DFT results

Task: estimate the MS2 result for Al$_{2}$As$_{3}$GaInP (space group Pm).
Answer: volume 23.5 Å³ per atom

Task: estimate the PBE result for MgO$_{6}$Zn$_{5}$ (space group P3m1) ((10$\bar{1}$0) biaxial strain, ε = +0.8%).
Answer: volume 12.5 Å³ per atom

Q: What does MACE-MPA-0 (machine-learned potential) give for CuPb$_{2}$Zr (space group P4/nmm)?
A: The volume is 21.9 Å³ per atom.

Q: What does PET-MAD-S 1.6 (machine-learned potential) give for InLi$_{3}$ (space group Fm$\bar{3}$m)?
A: The volume is 18.3 Å³ per atom.

Q: What does MACE-MPA-0 (machine-learned potential) give for AgRu (space group Cmmm) (at a pressure of 9 GPa)?
A: The volume is 15.1 Å³ per atom.

Task: estimate the r²SCAN+D3(BJ) result for 4H-stannic sulfide.
Answer: volume 23.0 Å³ per atom

Experimentally, unstrained BaTiO3 (Pm-3m) has a volume of 12.87 Å³/atom (diffraction).
Task: estimate the PBEsol result for cubic BaTiO3 (space group Pm-3m) (+1% uniaxial strain along [110]).
Answer: volume 12.7 Å³ per atom

Q: What does PET-OMat-S (machine-learned potential) give for In2Ga2Sb3As (space group R3m)?
A: The volume is 31.5 Å³ per atom.

Task: estimate the PBE result for Li2CS3 (space group C2/m).
Answer: volume 19.6 Å³ per atom

Task: estimate the PBEsol result for InGa2Sb2As (space group P3m1) (+0.5% biaxial strain in the (11-20) plane).
Answer: volume 28.8 Å³ per atom

Q: What does GFN1-xTB (tight binding) give for C$_{4}$GeSi$_{5}$ (space group P3m1) (at a pressure of 16 GPa)?
A: The volume is 12.0 Å³ per atom.

Task: estimate the LDA result for Al$_{2}$AsP (space group P3m1).
Answer: volume 21.3 Å³ per atom

Q: What does PBEsol give for CdHg$_{4}$Mg$_{3}$O$_{8}$ (space group Pm)?
A: The volume is 14.8 Å³ per atom.

Q: What does LDA give for Sn2GePb2 (space group Imm2)?
A: The volume is 34.1 Å³ per atom.

Measurements on MoO6Sr2Zn (I4/m) find a volume of 12.46 Å³/atom (diffraction).
Q: What does r²SCAN+D3(BJ) give for double perovskite MoO$_{6}$Sr$_{2}$Zn (space group I4/m)?
A: The volume is 12.3 Å³ per atom.

Q: What does PET-OMat-S (machine-learned potential) give for GeSiW (space group I4mm) ((001) biaxial strain, ε = -3%)?
A: The volume is 13.9 Å³ per atom.

Task: estimate the Stillinger-Weber (force field) result for CdS$_{2}$Zn (space group P3m1) ((10$\bar{1}$0) biaxial strain, ε = +2%).
Answer: volume 22.7 Å³ per atom

Experimentally, BaMgF4 (Cmc21) has a volume of 14.53 Å³/atom (250 K, diffraction).
Task: estimate the PBE result for barium magnesium tetrafluoride (space group R$\bar{3}$m).
Answer: volume 15.5 Å³ per atom

Experimentally, CaGaSiH (P3m1) has a volume of 17.26 Å³/atom (diffraction).
Task: estimate the PET-OMAD-S (machine-learned potential) result for CaGaSiH (space group P3m1).
Answer: volume 16.4 Å³ per atom

Q: What does GFN1-xTB (tight binding) give for GaInN$_{2}$ (space group Cm)?
A: The volume is 14.9 Å³ per atom.

Task: estimate the r²SCAN result for TiMo (space group Cmmm).
Answer: volume 15.9 Å³ per atom

Measurements on NbN (P63/mmc) find a volume of 10.55 Å³/atom (diffraction).
Q: What does PET-MAD-S 1.6 (machine-learned potential) give for anti-NiAs-type niobium(III) nitride (starting model isostructural with NiAs)?
A: The volume is 10.9 Å³ per atom.

Q: What does PBE give for Pb2SeTe (space group R-3m)?
A: The volume is 32.4 Å³ per atom.

Task: estimate the PBE result for CrGaMn$_{2}$N (space group P4/mmm).
Answer: volume 11.0 Å³ per atom

Task: estimate the rev-vdW-DF2 result for CrTaTe4 (space group P2/m) (-1% uniaxial strain along [010]).
Answer: volume 26.6 Å³ per atom

Q: What does LDA give for Se$_{2}$Sn$_{5}$Te$_{3}$ (space group R$\bar{3}$m) (uniaxial [0001] strain of +2.4%)?
A: The volume is 28.4 Å³ per atom.

Q: What does rigid-ion Morse (force field) give for GeO$_{4}$Sn (space group Cmmm) ((001) biaxial strain, ε = -0.75%)?
A: The volume is 10.5 Å³ per atom.

Task: estimate the MACE-MPA-0 (machine-learned potential) result for AsGe$_{2}$N$_{4}$Tl (space group I$\bar{4}$).
Answer: volume 14.3 Å³ per atom

Task: estimate the PET-OMat-S (machine-learned potential) result for Cd$_{3}$Se$_{2}$Te$_{2}$Zn (space group Pm) ((001) biaxial strain, ε = -2.25%).
Answer: volume 30.6 Å³ per atom

Q: What does PBE give for MoN$_{2}$Zr (space group P$\bar{3}$m1)?
A: The volume is 11.1 Å³ per atom.

Measurements on Cu (Fm-3m) at ambient pressure find a volume of 11.50 Å³/atom (diffraction).
Q: What does optB88-vdW give for copper (at a pressure of 12 GPa)?
A: The volume is 11.0 Å³ per atom.

Task: estimate the PBEsol result for MgCd2ZnS4 (space group P3m1) (+1% uniaxial strain along [1-100]).
Answer: volume 22.9 Å³ per atom